Simulation summary

LiNbO3-type ZnSnO3 [R3c], +3% biaxial strain in the (11-20) plane, other dimensions held by HSE06 => calculated minimum vertical band gap 2.597 eV [lab value: unstrained ZnSnO3 (R3c): band gap 3.4 eV]
TlPN$_2$ [No. 227], lattice fixed to that of CsPN$_2$ by DD-PBE0 => calculated minimum vertical band gap 1.980 eV
SrBa$_2$S$_3$ [No. 164] by LDA => calculated minimum vertical band gap 2.288 eV
Cd$_2$MgS$_2$Te [No. 156], at a pressure of 3 GPa by HISS => calculated minimum vertical band gap 1.363 eV
strontium hexafluorotitanate [No. 148] by AM05 => calculated minimum vertical band gap 4.892 eV
Ga4PAs3 [P-4m2] by HSE06 => calculated minimum vertical band gap 1.714 eV [lab value: Ga4PAs3 (alloy, F-43m): band gap 1.72 eV (film, photoluminescence)]
lutetium pyrosilicate [No. 12] by r²SCAN+D3(BJ)-ATM => calculated minimum vertical band gap 5.329 eV [lab value: optical gap 7.15 eV (10 K, exciton peak in synchrotron VUV luminescence excitation)]
AlGaTeS [No. 156], (0001) plane strained biaxially by -2.4%, remaining dimensions unchanged by DD-r²SCANH => calculated minimum vertical band gap 1.941 eV
Sn2Ge3S2Te3 [Cm], -0.5% uniaxial strain along [100] by DD-r²SCANH => calculated minimum vertical band gap 0.807 eV
Al$_2$In$_3$P$_3$As$_2$ [No. 160] by r²SCAN+rVV10 => calculated minimum vertical band gap 1.116 eV
Cu$_2$SiS$_3$ [No. 36] by HSE06 => calculated minimum vertical band gap 2.735 eV [lab value: Cu2SiS3 (Cc): band gap 2.56 eV (powder)]
HfLiNO [No. 59] by DD-PBE0 => calculated minimum vertical band gap 3.188 eV
TlNbOBr4 [C2], at 3 GPa by HSE06 => calculated minimum vertical band gap 1.848 eV
AlB$_3$P$_4$ [No. 8] by HSE06 => calculated minimum vertical band gap 1.591 eV
wolframite-type scandium niobate, uniaxial strain ∥ [001]: +2%, transverse dimensions constant by HSE06 => calculated minimum vertical band gap 5.075 eV, strain energy 4.508 meV/atom, longitudinal stress in uniaxial tension (+) or compression (−) 6.200 GPa [lab value: ScNbO4 (P2/c): optical gap 4.8 eV (from a fit with excitons, not a Tauc plot, at room temperature, by diffuse reflectance, on a powder)]
NaCuSe [Cmcm], at 6 GPa by r²SCAN+D3(BJ)-ATM => calculated minimum vertical band gap 2.158 eV